DFT results

compound; symmetry; system; theory; remark; volume [Å³/atom]; experiment
monoclinic ordered PtGe0.25Si0.75; No. 6; -1% biaxial strain in the (001) plane; GGA-PBE; -; 15.6; -
trigonal Te; P3221; -; PBE+D3(BJ); -; 32.8; volume 33.99 Å³/atom (diffraction)
hexagonal C3SiV4; No. 194; -; GGA-PBEsol; -; 9.9; -
monoclinic GeO8Ti3; No. 8; +1.5% biaxial strain in the (100) plane; rigid-ion Morse (force field); -; 11.2; -
hcp Y; P63/mmc; -; r2SCAN meta-GGA; -; 33.5; volume 33.01 Å³/atom (diffraction)
orthorhombic Hg2SeTe4Zn3; No. 44; -; PET-OMat-S (machine-learned potential); -; 31.1; -
tetragonal ordered GaP0.5Sb0.5; No. 115; -; PBE+D3(BJ); -; 24.4; -
Sn3Si3C4Ge2; P3m1; at 5 GPa; PET-MAD-S 1.6 (machine-learned potential); -; 15.6; -
Li3N; P6/mmm; -; GGA-PBE; -; 11.3; volume 11.36 Å³/atom (diffraction)
trigonal ClNSn; No. 156; -3% uniaxial strain along [1-100]; PET-OMAD-S+D3(BJ) (machine-learned potential); -; 17.3; -
monoclinic C5Mo6; No. 12; -; GGA-PBEsol; -; 11.0; -
trigonal HgTe; No. 154; -; PET-MAD-S 1.6+D3(BJ) (machine-learned potential); -; 31.6; HgTe (F-43m): volume 33.70 Å³/atom (diffraction)
cubic AlMo6Sn; No. 200; -; GGA-PBE; -; 16.1; -
hexagonal NZr; No. 194; started as NiAs type; revPBE; -; 12.8; NZr (Fm-3m): volume 11.99 Å³/atom (diffraction)
orthorhombic Pt3Sb2Zn3; No. 25; at 8 GPa; GGA-PBEsol; -; 16.0; -
hieratite (F6K2Si); -; -; MS2; -; 14.6; volume 14.99 Å³/atom (diffraction)
cubic AgBa2Sb; No. 225; +3% biaxial strain in the (001) plane; PBE+D3; doubtful; 35.1; -
rhombohedral Au3GaSbZn3; No. 160; -; MACE-MPA-0 (machine-learned potential); -; 19.0; -
TaNb3O8; Cmmm; -1% biaxial strain in the (001) plane; GGA-PBE; -; 11.9; -
monoclinic CoF5KRb; No. 12; -; PBE+U; -; 16.5; -
body-centered cubic Ni; -; -; PET-OMat-S (machine-learned potential); -; 10.8; Ni (Fm-3m): volume 10.94 Å³/atom (293 K, diffraction)
monoclinic As2Nb; No. 12; started as C2; GGA-PBE; -; 18.4; volume 18.01 Å³/atom (295 K, diffraction)
Sr2HfZrO6; P4/mcc; +0.75% biaxial strain in the (001) plane; SevenNet-l3i5 (machine-learned potential); -; 14.3; -
monoclinic Hg4S5Se3Zn4; No. 8; +3% uniaxial strain along [100]; GGA-PBEsol; -; 23.6; -